First-principles data

formula	space group	system	method	remark	maximum site-projected spin moment [μB]	experiment
monoclinic AgCrZrTe$_4$	P2/m	-	PBE	-	2.837	-
tetragonal Gd$_2$Ru$_5$Ga$_9$	I4/mmm	-	PBE+U	-	6.910	-
orthorhombic MgMnF$_4$	Cmmm	ε = +3% along [010], all other strain components zero	HSE06	-	4.653	-
cubic BaSrNiWO$_6$	F$\bar{4}$3m	+1.6% axial strain in the [001] direction	PBE	-	1.599	-
Rb2SrV2O7	I4/mmm	-	r2SCAN	-	0.000	-
CoCrS$_2$Br$_2$	-	two-dimensional (2D) nanosheet	PBEsol	-	2.605	-
CdCuCl4	I-4	-	PBE+U	-	0.557	-
rhombohedral BiMn$_2$InO$_6$	R3	-	r2SCAN	-	4.077	-
monoclinic Sc$_2$BiFeO$_6$	Cm	-	PBEsol	-	3.831	-
pyrochlore Lu$_2$V$_2$O$_7$	Fd$\bar{3}$m	-	r2SCAN	-	1.020	ordered moment = 0.95 μB (powder, for V, 5 K, SQUID saturation moment per V)
inverse trirutile Cr$_2$TeO$_6$	-	biaxial ε$_∥$ = +1.5%, (001) plane	LDA+U	not the ground state	2.817	unstrained Cr2TeO6 (P42/mnm): ordered moment = 2.45 μB (powder, for Cr, 4.2 K, neutron diffraction)
tetragonal Mn$_5$SiC$_2$	I4/mcm	-	PBE	-	1.000	-
TiPO$_3$	-	two-dimensional (2D) nanosheet	HSE06	-	0.720	-
trigonal MgNi$_2$O$_3$	P$\bar{3}$m1	-	PBEsol0	-	1.705	-
monoclinic VBrCl	Cm	P = 2 GPa	PBE+D3(BJ)	doubtful: differences from other cells or methods may come from unequal k-meshes, smearings or other settings	2.279	-
rhombohedral TiYLu$_2$O$_6$	R32	-	PBEsol	-	0.762	-
orthorhombic Cr$_6$B$_2$Sn$_5$	Amm2	-	PBE	-	2.230	-
SrCr2SnO6	Amm2	-	PBE+U	-	2.800	-
monoclinic Li$_2$FeCoO$_4$	P2/m	-	PBEsol	-	3.546	-
rhombohedral Ba$_3$MnIrO$_6$	R$\bar{3}$c	-	r2SCAN	-	4.320	-
cubic YDy$_3$Ni$_4$Sb$_4$	P$\bar{4}$3m	P = 12 GPa	r2SCAN	-	4.926	-
RuMnGa2	P4/mmm	at 6 GPa	PBE	doubtful	2.464	-
tetragonal Gd$_2$PtAl$_{12}$	P4/nbm	-	PBE+U	-	6.930	-
monoclinic BaSrCoO$_3$	C2/c	-	r2SCAN	-	2.480	-